Simulation summary

PW91 run on MoB₂ (molybdenum diboride) (space group #194), at 16 GPa finished: volume = 8.8 Å³ per atom [experimental value: MoB2 (P6/mmm) at ambient pressure: volume = 8.14 Å³/atom (diffraction)]
PBE+D3(BJ) run on TaMoS₂Se₂ (space group #187), (0001) plane strained biaxially by -2% finished: volume = 18.6 Å³ per atom
PBEsol run on Si5CGe4 (space group Imm2), +1% biaxial strain in the (001) plane finished: volume = 18.7 Å³ per atom
PET-OMAD-S (machine-learned potential) run on GaAl2As3 (space group P3m1), -1% biaxial strain in the (11-20) plane finished: volume = 22.5 Å³ per atom